Computed values

Compound & Space group & System & Theory & Remark & Result & observed \\
\hline
sodium thorium gold germanide (NaThAu2Ge2) & P-3m1, #164 & - & DFT (PBE) & - & ΔHf -0.51 eV atom⁻¹ & - \\
La2SCl2 & R-3m, #166 & - & r2SCAN+rVV10 & - & net magnetic moment μ 0.00 μB per atom & - \\
SrY2TiO6 & Cmc21 & - & a learned potential, on a structure that the potential relaxed and DFT didn't & - & volume after relaxation with a machine-learning interatomic potential instead of DFT 14.40 A^3/atom; ΔEf with both energy and relaxation from an ML potential instead of DFT -3.614 eV atom⁻¹; MLIP energy above competing phases (MLIP-relaxed structure, no DFT relaxation) 117 meV per atom & - \\
nickel manganese fluoride (Ni4Mn5F18) & P321, #150 & - & r2SCAN+U & - & maximum atomic magnetic moment μ_max 4.25 Bohr magnetons; saturation magnetic polarisation Js 0.61 T; energy of the lowest non-ferromagnetic order relative to the ferromagnetic state -29 meV per magnetic atom & - \\
Ce2ScCo6 & P-3m1 & - & DFT (PBE) & - & ΔHf -0.26 eV atom⁻¹ & - \\
Tl3CdSbO5 & C2/m, #12 & - & r2SCAN+rVV10 & - & net magnetic moment μ 0.00 μB per atom & - \\
EuPt4In & F-43m & - & DFT (r2SCAN) & - & maximum atomic magnetic moment μ_max 6.67 Bohr magnetons; saturation magnetic polarisation Js 0.70 T; absolute spin polarisation at the Fermi level 52 %; energy of the lowest non-ferromagnetic order relative to the ferromagnetic state 10 meV per magnetic atom & - \\
lithium osmium oxide (LiOsO4) & P2/c, #13 & - & r2SCAN+rVV10 & the magnetic order is undecided & net magnetic moment μ 0.01 μB per atom & - \\
BaTlGeH & P3m1, #156 & - & hybrid DFT (HSE06) & - & computed direct band gap 0.24 eV; volumetric mass density 7.02 g cm⁻³; formation energy with respect to competing phases 76 meV per atom & - \\
thorium manganese arsenide (ThMn2As2) & I4/mmm, #139 & - & DFT (r2SCAN) & - & maximum atomic magnetic moment μ_max 3.64 Bohr magnetons; saturation magnetic polarisation Js 0.00 T; absolute spin polarisation at the Fermi level 0.0 %; energy of the lowest non-ferromagnetic order relative to the ferromagnetic state -81 meV per magnetic atom & - \\
Li2PdCuH6 & Fm-3m & - & DFT (r2SCAN) & - & contribution of hydrogen s orbitals to the density of states at the Fermi level 0.061 per eV per atom of any kind & - \\
chromium sulfide bromide & F-43m, #216 & - & hybrid DFT (HSE06) & - & computed band gap 2.31 eV & CrSBr (Pmmn): optical gap 1.34 eV (295 K, exciton resonance from polarised reflectance) \\
indium(III) bromide & C2/m, #12 & - & hybrid DFT (HSE06) & - & computed direct band gap 3.76 eV & - \\
strontium copper oxide (SrCu2O3) & Cmmm, #65 & - & hybrid DFT (HSE06) & - & mean atomic volume 13.3 A^3/atom & - \\
vanadium(III) oxyfluoride & Pmn21, #31 & - & r2SCAN+rVV10 & - & ΔHf -3.01 eV atom⁻¹ & - \\
Na4CoO4 & Cmcm & - & DFT (r2SCAN) & - & net magnetic moment μ 0.00 μB per atom & - \\
rubidium gallium tin sulfide (RbGaSn2S6) & P1, #1 & - & r2SCAN+rVV10 & - & net magnetic moment μ 0.00 μB per atom & - \\
KVO3 & C2/m & no spin & DFT (r2SCAN) & - & ΔHf -2.50 eV atom⁻¹ & KVO3 (orthorhombic, Pbcm): formation enthalpy -1170 kJ/mol \\
(Se8IBr)(IBr) & P1, #1 & - & optB86b-vdW & - & net magnetic moment μ 0.00 μB per atom & - \\
manganese cobalt rhodium germanide (MnCoRhGe) & F-43m, #216 & - & DFT (r2SCAN) & - & mean atomic volume 12.8 A^3/atom & - \\
copper iron chloride (CuFeCl4) & P-42c, #112 & - & r2SCAN+U & - & maximum atomic magnetic moment μ_max 3.83 Bohr magnetons; saturation magnetic polarisation Js 0.00 T; energy of the lowest non-ferromagnetic order relative to the ferromagnetic state -1 meV per magnetic atom & - \\
RbLaI2Br2 & R-3m, #166 & - & DFT (r2SCAN) & - & mean atomic volume 42.4 A^3/atom & - \\
barium erbium selenide (BaEr2Se4) & Pnma, #62 & - & HSEsol & 4f levels left out & computed direct band gap 1.96 eV & - \\
Ag2Lu2MgTe5 & R3m & - & r2SCAN+rVV10 & - & mean atomic volume 30.9 A^3/atom & - \\
lanthanum manganese arsenide (LaMn4As12) & Im-3, #204 & without spin polarization & DFT (r2SCAN) & - & volumetric mass density 7.05 g cm⁻³; cohesive energy (E_coh) 3.22 eV atom⁻¹; total DOS at the Fermi energy 1.349 per eV per atom & - \\
thulium cobalt iridium boride (TmCoIrB2) & Fdd2, #43 & - & DFT (PBE) & - & volumetric mass density 11.17 g cm⁻³; total DOS at the Fermi energy 0.45 per eV per atom & - \\
L21 Au2MnIn & - & - & DFT (r2SCAN) & - & volumetric mass density 13.00 g cm⁻³; formation energy with respect to competing phases 63 meV per atom; cohesive energy (E_coh) 3.37 eV atom⁻¹; total DOS at the Fermi energy 0.36 per eV per atom & - \\
rubidium indium sulfide (RbInS2) & I4/mcm, #140 & - & DFT (r2SCAN) & the crystal is unstable & −ΔE_rxn for O2 uptake 4.61 eV per molecule & - \\
barium disilicate & P-3, #147 & - & r2SCAN+rVV10 & - & net magnetic moment μ 0.00 μB per atom & - \\
rubidium thallium selenide (RbTlSe) & Pnma, #62 & - & hybrid DFT (HSE06) & - & computed direct band gap 2.13 eV & - \\
hafnium selenite & C2/m, #12 & orbitals: Hf O Se & r2SCAN+rVV10 & - & Se p-orbital character of the CBM in the freestanding monolayer 19 % & - \\
ilmenite sodium antimonate & - & - & DFT (r2SCAN) & - & computed direct band gap 3.78 eV & band gap 3.6 eV (ilmenite) \\